DFT results

- tetragonal RuCuC₅N₆O in I4mm, No. 107: r2SCAN mass per unit volume 1.825 g/cm^3, average distance from each atom to its closest neighbor 1.259 Å, a-axis lattice constant 7.274 Å, length of lattice vector c 11.17 Å, avg. 1NN shell distance (Ru site) 1.771 Å
- trigonal In₃NP₂ in P3m1, No. 156: PET-OMat-S (machine-learned potential) V/N 22.8 A^3/atom
- NaCl-type MoN: GAM V/N 10.2 A^3/atom; vs experiment: MoN (P63mc): volume = 10.01 Å³/atom (diffraction)
- monoclinic intermetallic Nb₄CoPt₃Al₄ in Pm, No. 6, -2.4% uniaxial strain along [010]: vdW-DF2 N(E) within ~0.4 eV of E_F 0.620 states/eV per atom
- monoclinic Al₃AsS₃ in Cm, No. 8: HSE06 calculated min. direct gap 2.381 eV, median photon energy hν for optical transitions 7.035 eV
- Mg8SeTe7 in Fmm2, +1.5% biaxial strain in the (100) plane: HSE06 longest center-to-vertex distance in the Se coordination polyhedron 2.627 Å, out-of-plane strain ε_⊥ for the (100) orientation -1.270 %
- Y2Hf3N4 in P-3m1: r2SCAN calculated electronic band gap 0.00 eV
- cubic intermetallic MgTaRuAu in F-43m, No. 216: LDA E_form -0.13 eV atom⁻¹
- tetragonal intermetallic Fe₄Pd₄Ni in I4/mmm, No. 139: EAM (force field) compression modulus 169 GPa
- Heusler MnPd₂In, +2% biaxial strain in the (001) plane: HSE06 calculated electronic band gap 0.00 eV
- monoclinic LiCdInTe₂Se in Cm, No. 8: HSE06 V/N 31.5 A^3/atom
- cubic intermetallic TaIrCo₄ in F-43m, No. 216: MVS N(E) within ~0.2 eV of E_F 1.081 states/eV per atom, spin polarization near the Fermi level -65.36 %, maximum site-projected spin moment 1.830 μB
- NiPtAg4Cu10 in Pm, -3% uniaxial strain along [001]: r2SCAN a-axis lattice constant 4.607 Å, lattice parameter b 2.734 Å, length of lattice vector c 16.63 Å, mass per unit volume 10.49 g/cm^3, average distance from each atom to its closest neighbor 2.541 Å, smallest first-neighbour distance of silver 2.636 Å
- orthorhombic lithium silver iodide Li₃AgI₄ in Amm2, No. 38: vdW-DF3-opt1 CBM effective mass 0.28 m₀
- Sb2SSe2 in C2/m, at 0.5 GPa: r²SCAN+rVV10 CBM effective mass 0.19 m₀
- C6Br6 in P21/c, -1.5% biaxial strain in the (100) plane: r²SCAN+D3(BJ) V/N 20.6 A^3/atom
- tetragonal intermetallic Nb₄Mo in I4/m, No. 87: PBEsol+DMFT calculated electronic band gap 0.00 eV
- trigonal tantalum tungsten titanium carbide Ta₃WTi₂C₆ in P-3m1, No. 164: MACE-MPA-0 (machine-learned potential) Voigt–Reuss–Hill shear modulus 195.2 GPa, polycrystalline Young's modulus (Hill) 490.2 GPa, C11 568.0 GPa, C12 183.5 GPa, C13 232.6 GPa, C33 579.3 GPa
- La3Rh4Si4 in Immm: r2SCAN N(E) within ~0.4 eV of E_F 0.536 states/eV per atom
- hexagonal potassium yttrium oxide KYO₂ in P6₃/mmc, No. 194, at 10 GPa: HSE06 compression modulus 130 GPa
- BeZnSeTe in Pmm2, -1% biaxial strain in the (010) plane: r²SCAN+D3(BJ) ΔE vs. the undeformed cell 2.206 meV atom⁻¹, average of the two in-plane principal stresses (tension taken as positive) -1.386 GPa
- monoclinic ordered GaInSe₁.₅Te₁.₅ in P2/m, No. 10: r²SCAN+D3(BJ) E_form -0.43 eV atom⁻¹
- BaFeSbO6 in P312, on the lattice of BaRuSbO6: AM05 maximum site-projected spin moment 2.291 μB
- orthorhombic intermetallic Ru₆In₅Sn in Cmmm, No. 65, -2% biaxial strain in the (001) plane: r2SCAN longest center-to-vertex distance in the Sn coordination polyhedron 2.731 Å, out-of-plane strain ε_⊥ for the (001) orientation 2.241 %
- ReW3O12 in Im-3m: PET-OMat-S (machine-learned potential) (remark: without LO-TO splitting) highest Γ-point phonon frequency 941 cm-1
- cubic intermetallic LiZrCu₄ in F-43m, No. 216: BLYP E_form -0.15 eV atom⁻¹
- ZrTaNi2Si4 in P4mm: PET-OMat-S (machine-learned potential) (remark: without LO-TO splitting) highest Γ-point phonon frequency 380 cm-1
- triclinic C₆H₁₇AsN₂O₅ in P-1, No. 2: PBEsol+D3(BJ) CBM effective mass 0.89 m₀
- monoclinic intermetallic Pt₂Fe₅Pd₃ in P2/m, No. 10, on the lattice of Mn2Fe5Pd3: optB86b-vdW N(E) within ~0.2 eV of E_F 0.582 states/eV per atom, spin polarization near the Fermi level -34.77 %, maximum site-projected spin moment 2.733 μB
- C6H2Cl4 in P21/c: LDA (remark: doubtful: it includes the strain energy of another functional's geometry) E_form -0.12 eV atom⁻¹
- monoclinic intermetallic Pd₈Sn₃ in C2/m, No. 12: SevenNet-0 (machine-learned potential) (remark: doubtful: it relaxed to a cell whose proportions differ from the given one's by over 8%) Voigt–Reuss–Hill shear modulus 22.35 GPa, polycrystalline Young's modulus (Hill) 63.62 GPa, Poisson's ratio from the Hill-averaged bulk and shear moduli 0.424, longitudinal acoustic velocity (polycrystalline average) 3.940 km/s, polycrystalline shear wave velocity 1.435 km/s, θ_D from the mean sound velocity 189.4 K
- cubic intermetallic TaAl in Pm-3m, No. 221: r2SCAN mass per unit volume 10.46 g/cm^3, average distance from each atom to its closest neighbor 2.778 Å, a-axis lattice constant 3.208 Å, average nearest-neighbor distance at the 8-coordinate Al site 2.778 Å